formula; space group; system; functional; remark; result; experiment
monoclinic Ag1 Al1 Cu1; Cc, monoclinic; -; DFT-LDA; doubtful: it includes the strain energy of another functional's geometry; E_form -0.1 eV per atom; -
RbCdBiI6; P312; at 4.5 GPa; DFT (r2SCAN); -; "lowest q = 0 optical phonon frequency ν_opt (minus sign if imaginary) -30.40 cm⁻¹; orientationally averaged electronic relative permittivity ε_r,∞ 4.972; n_avg (long-wavelength limit, mean over directions) 2.230; optical anisotropy Δn (n_e − n_o) -0.111"; -
tetragonal ordered InAs0.25Sb0.75; I-42m, tetragonal; -; hybrid DFT (HSE06); -; V/N 33 A^3/atom; -
tetragonal Cd1 Cs1 Li1 Te2; I-4m2, tetragonal; -; hybrid DFT (HSE06); -; theoretical bandgap energy 2.4 eV; -
hexagonal Ga1 Lu3 N6 Y2; P-6m2, hexagonal; -; GAM; -; electron band mass 0.33 m0; -
α-elemental boron; R-3m, rhombohedral; biaxial ε_∥ = -2.4%, (0001) plane; DFT (r2SCAN); without LO-TO splitting; highest phonon wavenumber at q = 0 (without LO–TO splitting) 1222 cm⁻¹; -
orthorhombic Al5 As6 In1; C222, orthorhombic; -; DFT (PBEsol); without LO-TO splitting; highest phonon wavenumber at q = 0 (without LO–TO splitting) 375 cm⁻¹; -
CsSnO6I; P312; -; mBEEF; -; V/N 19 A^3/atom; -
orthorhombic ordered CaCdSi0.5Ge0.5; Imma, orthorhombic; -; r²SCAN+D3(BJ)-ATM; doubtful; electronic density of states near the Fermi level (within about 0.4 eV) 0.182 states/eV per atom; -
monoclinic ordered Al0.5Sc0.5N; C2/m, monoclinic; -; hybrid DFT (HSE06); -; theoretical bandgap energy 1.9 eV; -
orthorhombic In1 Mo2 Sn3; Fmm2, orthorhombic; -; hybrid DFT (HSE06); -; electronic density of states near the Fermi level (within about 0.2 eV) 0.461 states/eV per atom; -
orthorhombic Ag3 Ca2; Immm, orthorhombic; at the lattice parameters of Ca2Pd3; DFT (PBEsol); -; electrical resistivity at 300 K 15 μΩ cm; -
cubic Ir1 Mo1 Ta2; Fm-3m, cubic; -; r²SCAN+SOC; -; V/N 16 A^3/atom; -
TiRu2; Fd-3m; on the lattice of TiCo2; HISS+SOC; -; electronic density of states near the Fermi level (within about 0.2 eV) 0.694 states/eV per atom; -
rhombohedral ZnSiO3 (zinc metasilicate); R3c, rhombohedral; -; HSE06+BSE; -; n(589 nm) with excitonic effects 1.915; ZnSiO3 (amorphous): refractive index 1.65 (at 589 nm)
orthorhombic Ag2 Al1; Cmmm, orthorhombic; -; hybrid DFT (HSE06); -; theoretical bandgap energy 0.0 eV; -
orthorhombic In1 O4 W1; Cmmm, orthorhombic; biaxial ε_∥ = +2%, (001) plane; TPSS; -; "electronic density of states near the Fermi level (within about 0.2 eV) 0.199 states/eV per atom; energy difference ΔE with respect to the unstrained lattice 8.187 meV per atom; mean in-plane stress (negative in compression) 5.567 GPa"; -
monoclinic Ba1 Ni1 O4 Sr2; C2/c, monoclinic; under an applied pressure of 2.5 GPa; hybrid DFT (HSE06); -; theoretical bandgap energy 3.2 eV; -
MgZnSe2; R-3m; -2.4% biaxial strain in the (10-10) plane; DFT (PBEsol); -; theoretical minimum direct band gap 0.646 eV; -
hexagonal Hf1 Li1 N1 O1; P-6m2, hexagonal; -; RPA@r²SCAN; -; E_form -2.2 eV per atom; -
orthorhombic Ca1 Mg2 Se3; Immm, orthorhombic; -; SG4; -; theoretical minimum direct band gap 2.115 eV; -
Ta2Ti2GeSi; P4mm; -; PET-OMat-S (machine-learned potential); without LO-TO splitting; highest phonon wavenumber at q = 0 (without LO–TO splitting) 396 cm⁻¹; -
tetragonal Co5 Cr1; P4/mmm, tetragonal; -; DFT (r2SCAN); without LO-TO splitting; highest phonon wavenumber at q = 0 (without LO–TO splitting) 298 cm⁻¹; -
orthorhombic N3 P1 Zn2; Cmc21, orthorhombic; -; DFT (r2SCAN); -; "unit-cell edge length a 9.329 angstrom; b-axis length 5.448 angstrom; lattice constant c 4.931 angstrom; mass density 5.400 g/cm^3; avg. NN distance r_NN 1.756 angstrom; mean P–neighbor distance (4 nearest neighbors) 1.661 angstrom"; a = 9.418, b = 5.44, c = 4.948 Å (powder X-ray diffraction, on the paper's own axes)